We ran r2SCAN on V9Ni2Si (P-3c1) and found that its cell volume per atom is 13 Å3/atom.
When Mg2Fe6Ni6As7 (P-6) is calculated with r2SCAN, the cell volume per atom is 14 Å3/atom.
We ran r2SCAN on Ba4SrO5 (#87) and found that its cell volume per atom is 20 Å3/atom.
We ran r2SCAN on NiAlGe (F-43m) (no spin) and found that its cell volume per atom is 15 Å3/atom.
When Sr3MoTe5 (#193) is calculated with r2SCAN, the cell volume per atom is 31 Å3/atom.
When MgSc2GaZrN5 (#156) is calculated with r2SCAN, the cell volume per atom is 12 Å3/atom.
When CaRu2O4 (#14) (ISPIN = 1) is calculated with r2SCAN, the cell volume per atom is 11 Å3/atom.
When Zn2ZrO4 (Pc) is calculated with r2SCAN+rVV10, the cell volume per atom is 11 Å3/atom.
When WBe2C2 (P63/mmc) is calculated with r2SCAN, the cell volume per atom is 8 Å3/atom.
When Ti6MnSn2 (P-62m) is calculated with r2SCAN, the cell volume per atom is 18 Å3/atom.
When IrTaO4 (#109) is calculated with r2SCAN, the cell volume per atom is 11 Å3/atom.
We ran r2SCAN+U on Zn4TiO5 (#194) and found that its cell volume per atom is 12 Å3/atom.
When BiScO2 (Fmm2) is calculated with r2SCAN+rVV10, the cell volume per atom is 17 Å3/atom.
We ran r2SCAN+rVV10 on Bi2SnTe5 (C2) and found that its cell volume per atom is 34 Å3/atom.
When Ti3V2N5 (P4/mmm) (no spin) is calculated with r2SCAN, the cell volume per atom is 9 Å3/atom.
We ran r2SCAN+rVV10 on zincblende thallium antimonide and found that its cell volume per atom is 37 Å3/atom. In experiments on TlSb (Pm-3m), the volume is 28.76 Å³/atom (diffraction).